Calculated properties

We ran HSE on InGaZnO₄ [R3m] (biaxially strained by +0.5% in the (10-10) plane) and found that its cell volume per atom is 11.8 A^3/atom. We ran GFN1-xTB (tight binding) on Ga₄AlP₅ [I-4m2] (pressurized to 4.5 GPa) and found that its cell volume per atom is 21.0 A^3/atom. When TiCo₄Ge₃ [I4/mmm] is calculated with PBEsol+SOC, the total magnetic moment per atom is 0.36 μB/atom. We ran HSE on YCr₂Si₂ [I4/mmm] and found that its DOS within ~0.2 eV of EF is 0.270 states/eV per atom and its highest spin moment of any atom is 3.283 μ_B. We ran rev-vdW-DF2 on Li₂HfF₆ [P-31m] (pressurized to 6 GPa) and found that its cell volume per atom is 10.2 A^3/atom. In the lab, Li2HfF6 (P-31m) at ambient pressure shows a volume of 11.06 Å³/atom (293 K, diffraction). When Hf5WCo4 [P4/mmm] is calculated with PET-OMat-S (machine-learned potential), the ΔEf is -0.30 eV per atom. We ran MS1 on MgPd2Ag [Fm-3m] (remark: doubtful) and found that its average band velocity magnitude at EF is 10.09 10⁵ m/s. When NaBe₄As₃ [P4/mmm] is calculated with AM05 (remark: doubtful: the gap is so narrow that the bands may be crossed or inverted), the theoretical smallest direct gap is 0.962 eV. We ran SevenNet-l3i5 (machine-learned potential) on CrFeAl [I4mm] (remark: doubtful: it relaxed to a cell whose proportions differ from the given one's by over 8%; without LO-TO splitting) and found that its highest Γ-point phonon frequency is 393 cm^-1. When NiMgAs [F-43m] (at the lattice parameters of NiZnAs) is calculated with mBEEF, the DOS within ~0.2 eV of EF is 0.466 states/eV per atom, the average band velocity magnitude at EF is 6.428 10⁵ m/s and the highest spin moment of any atom is 0.000 μ_B. We ran GGA-PBEsol on Zr₅Al₃ [I4/mcm] (uniaxially strained by -2.25% along [001]) (remark: doubtful: the average over energy may be far from the value at the Fermi level itself, and can even change the other way) and found that its DOS within ~0.4 eV of EF is 1.099 states/eV per atom. We ran MACE-MPA-0 (machine-learned potential) on Nb3IrNi3Si5 [R3m] and found that its cell volume per atom is 15.5 A^3/atom. When C₃₄H₄₂N₆NiS₄ [P-1] (pressurized to 1.5 GPa) is calculated with r2SCAN+D3(BJ) (remark: doubtful: two programs disagree under rVV10), the lattice constant a is 6.504 Å, the lattice constant b is 8.109 Å and the cell length c is 15.78 Å. When tetra-auricupride (AuCu) is calculated with vdW-DF3-opt2 (remark: doubtful), the average band velocity magnitude at EF is 9.517 10⁵ m/s. We ran HSE on NaSmSe2 [R-3m] and found that its total magnetic moment per atom is 1.25 μB/atom. When GaSeS [Pmna] is calculated with PET-MAD-S 1.6 (machine-learned potential), the lowest q = 0 optical phonon frequency ν_opt (minus sign if imaginary) is 50.53 cm^-1. We ran MACE-MPA-0 (machine-learned potential) on PbSi6CGe6 [R3m] and found that its ΔEf is 0.27 eV per atom. When InBPSb [P222₁] is calculated with GGA-PBEsol, the ΔEf is 0.24 eV per atom. We ran PBEsol+DMFT on TaWIr₃Co₃ [Amm2] (pressurized to 5 GPa) and found that its maximum long-time d-shell magnetic moment in the paramagnetic phase is 0.291 μ_B, its largest equal-time local magnetic moment of any d shell is 1.484 μ_B and its quasiparticle mass enhancement is 1.438. When Ga2Hf2O7 [C2/m] is calculated with evGW0@PBEsol, the theoretical VBM–CBM gap is 4.66 eV. When Cu5AuSn2 [Amm2] is calculated with LDA+SOC, the DOS within ~0.2 eV of EF is 0.264 states/eV per atom. We ran r²SCAN on Pt₃Cu₄ [R3m] and found that its lattice constant a is 2.693 Å, its cell length c is 44.76 Å, its mass density is 14.88 g/cm^3, its avg. NN distance rNN is 2.579 Å, its shortest center-to-vertex distance in the Pt coordination polyhedron is 2.631 Å and its largest Pt–ligand distance in the first coordination shell is 2.907 Å. When CaAgZnSi2 [I-4m2] is calculated with WC, the DOS within ~0.2 eV of EF is 0.206 states/eV per atom. We ran LDA on CrRhAs [P-62m] (spins up-up-down) and found that its DOS within ~0.2 eV of EF is 0.894 states/eV per atom, its spin polarisation in the vicinity of the Fermi level is 3.13 % and its highest spin moment of any atom is 2.627 μ_B. Experimentally, CrRhAs (P-62m) has an ordered moment of 2.21 μB (for Cr, 3.5 K, neutron powder diffraction).